Simulation summary

Compound  Symmetry  System  observed  Method  Remark  Result
TaW  Cmmm  -  -  PET-OMAD-S (machine-learned potential)  without LO-TO splitting  top optical phonon 195 cm⁻¹
Zn3Sb2  Pn-3m  at 3 GPa  -  r2SCAN meta-GGA  -  volume 24 Å³ per atom
ordered Hf0.5Zr0.5SSe  P-3m1  -1% biaxial strain in the (0001) plane  -  PET-OMAD-S+D3(BJ) (machine-learned potential)  -  lowest optical phonon at the zone centre (negative if imaginary) 35.79 cm⁻¹
AuAg3  Cmmm  +3% uniaxial strain along [001], other dimensions held  -  PET-OMat-S (machine-learned potential)  -  energy relative to the unstrained cell 5.737 meV/atom; uniaxial stress, positive in tension 3.259 GPa
Mg4GeSnO8  P3m1  -  -  DFT (PBEsol)  -  density 4.281 g/cm³; mean distance to the nearest neighbour 1.908 Å; lattice constant a 6.044 Å; lattice constant c 5.108 Å; mean distance from the Sn site to its 4 nearest neighbours 1.963 Å
HfTaNb2N4  P2/m  -  -  revTPSS  -  density of states within about 0.2 eV of the Fermi level 0.393 states/eV per atom
HfSnPtSe6  P3m1  +1% uniaxial strain along [1-100]  -  SevenNet-0+D3(BJ) (machine-learned potential)  -  energy relative to the unstrained cell 0.474 meV/atom; uniaxial stress, positive in tension 0.649 GPa
CaSmCoO4  Cmc21  -  -  PBE+U  4f levels left out  theoretical gap between filled and empty bands at the mesh's k-points, which can be wider than the band gap (0 if under 0.1 eV) 1.24 eV
CaPbTi2O6  P4/mmm  -  -  WC  -  theoretical band gap 1.9 eV
Pt7PdGeSi7  Pm  +2% biaxial strain in the (001) plane  -  DFT (PBEsol)  -  theoretical band gap 0.0 eV
ordered W0.5Mo0.5S2  P-6m2  +1.2% uniaxial strain along [0001]  -  PBE+D3(BJ)  -  mean transverse strain -0.040 %
CoAl3  P4/mmm  -  -  WC  -  density of states within about 0.2 eV of the Fermi level 0.461 states/eV per atom; mean Fermi velocity 5.760 10⁵ m/s
NiHg  Pm-3m  -  NiHg (P4/mmm): volume 13.98 Å³/atom (diffraction)  DFT (PBE)  -  volume 16 Å³ per atom
AlN  -  +2.4% biaxial strain in the (0001) plane  -  DFT (PBEsol)  -  strain normal to the (0001) plane -1.567 %
AlAg  C2/m  -  AlAg (R-3m): volume 17.18 Å³/atom (diffraction)  PET-OMat-S (machine-learned potential)  -  volume 18 Å³ per atom
PbSrTiSnO6  P4/mmm  -  -  vdW-DF-C09  -  energy of formation -2.5 eV per atom
NaGeI3  P21/m  -  -  DFT (PBE)  -  theoretical smallest direct gap 2.435 eV
cubic CsPbF3  Pm-3m  -2% biaxial strain in the (001) plane  -  WC  -  energy relative to the unstrained cell 6.173 meV/atom; mean in-plane stress, positive in tension -2.352 GPa
NbTa  P4/mmm  -  -  MACE-MPA-0 (machine-learned potential)  -  volume 19 Å³ per atom
ordered Ba0.5Sr0.5TiO3  P4/mmm  -  -  WC  doubtful  hole mass (harmonic mean over directions) 1.138 m_e
Mo3ReS4Se4  P-6m2  +2% biaxial strain in the (0001) plane  -  DFT (PBEsol)  -  net moment 0.0 μB per atom
ZrSnSe3Te  -  two-dimensional structure, -1.5% biaxial strain in its plane  -  DFT (PBEsol)  without LO-TO splitting  top optical phonon 251 cm⁻¹
Y2ScGaAlN5  Cm  -1.5% uniaxial strain along [100]  -  PET-OMAD-S (machine-learned potential)  -  energy relative to the unstrained cell 2.365 meV/atom; uniaxial stress, positive in tension -3.873 GPa
Sr4Ni6WO16  Fmm2  -  -  PBE+U  -  energy of formation -1.8 eV per atom
MgTiO3  P4mm  -  MgTiO3 (geikielite, R-3): band gap 3.7 eV  PBE0  -  theoretical smallest direct gap 5.679 eV
TiRuO3  R3c  -  -  PET-OMat-S (machine-learned potential)  doubtful: it relaxed to a cell whose proportions differ from the given one's by over 8%  lowest optical phonon at the zone centre (negative if imaginary) 108.4 cm⁻¹
In3Al2GaSe6  -  two-dimensional structure  -  HSE06@PBE  -  theoretical smallest direct gap 2.452 eV
Na2SrGeS4  I-42m  +3% uniaxial strain along [001], other dimensions held  unstrained Na2SrGeS4 (R3c): band gap 3.8 eV (powder, optical absorption edge)  HSE06@PBE  -  theoretical smallest direct gap 3.599 eV
HgCuTa2O6  R32  -  -  MACE-MPA-0 (machine-learned potential)  -  elastic constant C44 44.46 GPa; Poisson's ratio (Hill average) 0.334; longitudinal speed of sound in a polycrystal 4.568 km/s; transverse speed of sound in a polycrystal 2.279 km/s; elastic Debye temperature 329.5 K
Cr6CdGe  Pm-3  +1.6% biaxial strain in the (001) plane  -  MACE-MPA-0 (machine-learned potential)  -  energy relative to the unstrained cell 5.391 meV/atom; mean in-plane stress, positive in tension 4.060 GPa
HfGeSi4N8  I-4  -3% biaxial strain in the (001) plane  -  PET-MAD-S 1.6 (machine-learned potential)  -  energy relative to the unstrained cell 16.35 meV/atom; mean in-plane stress, positive in tension -8.136 GPa
PdTe2  Pa-3  -  PdTe2 (P-3m1): formation enthalpy -75.75 kJ/mol (298.15 K, solution calorimetry)  LAK  doubtful: it includes the strain energy of another functional's geometry  energy of formation -0.2 eV per atom